Calculated properties

Cd₃SiS (space group P3m1) by r2SCAN+SOC -> calculated band gap 0.00 eV
ZrSnGe4Si2O16 (space group Cm) by HSE06@PBE -> calculated band gap 4.00 eV
AgInO (space group F4̄3m) by DFT (PBE) -> calculated band gap 0.00 eV
Bi2Te2Se (space group R3m) by GW (G0W0@PBEsol) -> calculated band gap 0.61 eV; vs measured: Bi2Te2Se (R-3m): band gap = 0.3 eV (n-type)
GeSi3 (space group P3m1), +1% biaxial strain in the (10-10) plane by DFT (PBE) -> calculated band gap 0.31 eV
Zn₂SSe (space group P3m1), -0.75% (0001) biaxial strain by DFT (PBE) -> calculated band gap 1.71 eV
TiHfN₂ (space group P4/mmm) by r2SCAN meta-GGA -> calculated band gap 0.00 eV
2H-SiGe by DFT (PBE) -> calculated band gap 0.45 eV; vs measured: Si0.5Ge0.5 (alloy, amorphous): optical gap = 1.45 eV (film, hydrogenated a-Si,Ge:H, about 50 at.% Ge, glow discharge, Tauc plot)
SnGeSi₂O₈ (space group C2), +1% (010) biaxial strain by PBE0@PBE -> calculated band gap 6.12 eV
Co3Ni2Cu (space group P-3m1) by rSCAN -> calculated band gap 0.00 eV
GaSc₄N₅ (space group C2/m) by DFT-LDA -> calculated band gap 0.24 eV
Sb2SeTe2, sheet by r2SCAN meta-GGA -> calculated band gap 0.96 eV
MoPtSe₂Te₂ (space group Pm) by TPSS -> calculated band gap 0.00 eV
GeSiO₄ (space group I4̄m2) by DFT (PBE) -> calculated band gap 3.48 eV
ReSr₂LiO₆ (space group P4/mmm), ordered P4/mmm structure with 67% unlike-atom pairs by HSE06@PBE -> calculated band gap 1.64 eV
thortveitite-type In2Ge2O7 (space group C2/m) by rSCAN -> calculated band gap 2.34 eV; vs measured: band gap = 4.43 eV
Ca₂Rb₂AsSb (space group P4mm), +0.5% (001) biaxial strain by HSE06@PBE -> calculated band gap 2.11 eV
TiZrBa₂O₆ (space group P4/mmm) by DFT (PBE) -> calculated band gap 2.25 eV; vs measured: TiZrBa2O6 (alloy, Pm-3m): band gap = 3.3 eV (diffuse reflectance)
SnSi₄ (space group C2) by HSE06@PBE -> calculated band gap 1.04 eV
Ti₃SiO₈ (space group R3̄), in the unit cell of Sn₃SiO₈ by DFT (PBE) -> calculated band gap 1.17 eV
BiSb₅Se₉, ultrathin sheet by PBE0@PBE -> calculated band gap 1.51 eV
NaCl-type cupric oxide, under 16 GPa by r2SCAN meta-GGA -> calculated band gap 0.00 eV
BiGaO3 (space group R3c), -2.25% biaxial strain in the (0001) plane by GLLB-SC -> calculated band gap 5.30 eV
GeSnS₂Se₂, ultrathin sheet, εxx = +2.4%, other strain components zero, x ∥ shortest lattice vector by GLLB-SC -> calculated band gap 1.09 eV